Simulation summary

Y17Bi6AlO36 (P1) by r2SCANh → magnetization M 0.00 Bohr magnetons per atom
Sr2LaGaO5 (Ima2) by HSE → E_f -2.80 eV per atom
Mg3Pd3Zn2 (112) (Immm) by r²SCAN → work function φ 4.04 eV
Dy2RuSi2 (C2/m) by r²SCAN → E_f -0.93 eV per atom
Fe3GaSi2 (P-3m1) by r²SCAN → weighted surface energy of the Wulff shape 2.093 J/m², Wulff shape flatness 1, Wulff shape elongation 1, Wulff shape sphericity Ψ 0.91, E_form (5 nm NP) 0.064 eV per atom
La2IrGe2 (C2/m) by r²SCAN → shear modulus 42 GPa, E 106 GPa
Ca23NiGe4O32 (Cmmm) by HSE → calculated band-gap energy 4.19 eV
CaLa2HfO6 (R-3) by HSE → calculated band-gap energy 6.01 eV
CoSb2-type iridium pernitride (001) by band alignment in G0W0 (on r2SCAN's bands) → IP (G0W0, most stable surface) 5.60 eV, electron affinity χ at the G_0W_0 level 4.64 eV
TaWN (P4/nmm) by r²SCAN → E_f -0.83 eV per atom
Li3Mg4Al2 (P-3m1) by r²SCAN → magnetization M 0.00 Bohr magnetons per atom
MgCuAl3 (Pnma) by r2SCAN+rVV10 → density ρ 3.36 g/cm3, energy above the lowest-energy combination of other phases 42 meV atom⁻¹, energy of cohesion 3.54 eV per atom, total density of states (TDOS) at E_F 0.26 per eV per atom
ordered Ti5Ge1.5Si1.5 (P-62m) by r²SCAN → compression modulus 143 GPa
Li5InSe4 (Pmmn) by r2SCAN+rVV10 → average volume per atom 21.9 A^3/atom
alpha-SrGe(PO4)2 by an optimally tuned hybrid (PBE-based) → tuned percentage of short-range HF exchange 36.4 %, spatial spread of the Wannier orbital on which the hybrid functional is tuned 0.94 Å²
Sc2CoAl4Ge2 (I4/mmm) by r²SCAN → average volume per atom 16.8 A^3/atom
hexagonal yttrium disilicide (21-30) by r²SCAN → surface energy per unit area 0.64 J/m²
CuIn12V3O28 (P1) by r²SCAN → density ρ 6.54 g/cm3, energy of cohesion 4.68 eV per atom
ZnBe2Se3 (Cc), Na(Zn) defect by r2SCAN, against HSE06's band edges → acceptor ionisation energy (E_A − E_V) 0.33 eV, min(E_T − E_V, E_C − E_T) for the deepest defect level 0.33 eV
La2Ni2Si2C (C2/m) by r²SCAN → compression modulus 96 GPa
InSbSe (P-3m1) by r2SCANh → calculated lowest direct bandgap 0.81 eV, calculated SOC-corrected band gap 0.66 eV, density ρ 5.27 g/cm3, energy above the lowest-energy combination of other phases 12 meV atom⁻¹
InSiS3 (P-31m) by optB86b-vdW → average volume per atom 21.9 A^3/atom
Ca2Bi (I4/mmm) by r2SCAN+rVV10 → shear modulus 28 GPa, E 66 GPa
CsErZnTe3 (Cmcm) by r²SCAN → average volume per atom 36.4 A^3/atom [measured: volume = 35.01 Å³/atom (153 K, diffraction)]